Simulation summary

vdW-DF-C09 predicts that PbSrSb₄O₁₂ in P-31m has a calculated energy band gap of 2.42 eV. DFT-PBEsol gives Ni in Fm-3m (+0.8% uniaxial strain along [001]) a net magnetic moment μ of 0.62 μ_B/atom. As measured, unstrained Ni (fcc, Fm-3m) has a saturation moment per atom of 0.616 μB (ground state, T = 0). DFT-PBE gives Ti2SiGe in Pmmm (-3% biaxial strain in the (001) plane) a density of states N(E) averaged over approximately E_F ± 0.2 eV of 0.605 states/eV per atom, an average band velocity magnitude at E_F of 3.457 10⁵ m/s, a ΔE vs. the undeformed cell of 22.64 meV/atom and an average in-plane stress (σ_xx + σ_yy)/2 (tensile > 0) of -8.118 GPa. DFT-PBEsol gives K2PdCl4 in P4/mmm a lowest optical-branch frequency at the BZ center (negative for an imaginary mode) of 77.74 1/cm, a one-third of the trace of the high-frequency dielectric tensor of 2.820 and a mean long-wavelength refractive index of 1.679. As measured, K2PdCl4 (P4/mmm) has a refractive index of 1.523 (at 589 nm, along c). PBE0@PBE gives CdHg₂Zn₅S₈ in Pm a calculated energy band gap of 2.84 eV. MACE-MPA-0 (machine-learned potential) gives PtPdCo2 in C2/m a mean atomic volume of 13.6 Å^3/atom. DFT-PBE gives ZrNb3Mo2N6 in P3m1 (+1.2% biaxial strain in the (0001) plane) a lattice parameter along the a axis of 2.971 Å, a lattice parameter c of 17.36 Å, a density of 8.082 g/cm3, an average nearest-neighbor distance of 2.226 Å, a shortest bond length from Nb to its first coordination sphere of 2.215 Å and a d_max from Nb to its first coordination shell of 2.263 Å. DFT-PBEsol predicts that Cs2NaYCl6 in Fm-3m (on the lattice of Cs2NaLaCl6) (remark: without LO-TO splitting) has an ω_max(Γ) of 267 1/cm. In the lab, unstrained Cs2NaYCl6 (Fm-3m) shows a highest zone-centre phonon of 285 cm⁻¹ (Raman spectroscopy). DFT-PBE gives Ta₂WC₃ in I4/mmm a density of 14.68 g/cm3, an average nearest-neighbor distance of 2.210 Å, a lattice parameter along the a axis of 3.140 Å, a lattice parameter c of 13.34 Å and a ⟨d⟩ from the W site to its 6 NNs of 2.221 Å. MACE-MPA-0 (machine-learned potential) gives BaSnZr₂O₆ in Pmm2 (-2.4% isotropic strain within the (010) plane) a mean atomic volume of 14.9 Å^3/atom. DFT-PBEsol gives Pb₂Rh₂O₅ in P4/mmm a density of 9.596 g/cm3, an average nearest-neighbor distance of 2.135 Å, a lattice parameter along the a axis of 5.539 Å, a lattice parameter c of 3.949 Å and a mean radius of the first coordination shell around the rhodium site of 1.962 Å. DFT-PBEsol predicts that PbGe₂Si₃N₈ in Pm has a lowest optical-branch frequency at the BZ center (negative for an imaginary mode) of 50.55 1/cm and a one-third of the trace of the high-frequency dielectric tensor of 5.884. DFT-PBEsol predicts that Si5GeP8 in Pm has a ⟨d⟩ from the P site to its 3 NNs of 2.270 Å. PBE+D3(BJ) predicts that Li₂Sr₂Mg₂O₅ in P-3m1 has a calculated energy band gap of 3.29 eV. AM05 predicts that CoCu₃ in Cmmm has a net magnetic moment μ of 0.35 μ_B/atom. PET-OMat-S (machine-learned potential) gives Ba₂TiTaO₆ in P4/mmm (remark: without LO-TO splitting) an ω_max(Γ) of 556 1/cm.